Calculated properties

crystal & symmetry & case & theory & remark & energy of formation [eV/atom] & experiment \\
\hline
Sc4P2SeS & C2/c & - & DFT (r2SCAN) & - & -1.9 & - \\
Zn6S5Se & C222 & - & DFT (PBEsol) & - & -0.8 & - \\
TiSb (titanium monoantimonide) & P2$_{1}$3 & - & vdW-DF-C09 & doubtful: it includes the strain energy of another functional's geometry & -0.5 & TiSb (P63/mmc): formation enthalpy = -126.6 kJ/mol (powder, 298 K, high-temperature direct synthesis calorimetry) \\
FeTaTe$_{2}$ & P3m1 & sheet, 1 monolayer & r²SCAN+D3(BJ) & - & -0.1 & - \\
ordered Rb$_{2.5}$K$_{1.5}$ThSe$_{4}$ & P1 & - & DFT (r2SCAN) & - & -1.6 & - \\
Sr$_{3}$GeN$_{3}$ & R$\bar{3}$ & - & DFT (PBEsol) & - & -0.7 & - \\
CuAgIr$_{3}$Ru$_{5}$ & P3m1 & - & PET-OMat-S (machine-learned potential) & - & 0.2 & - \\
SnNi$_{2}$U$_{2}$ & P4/mbm & - & DFT (r2SCAN) & - & -0.2 & - \\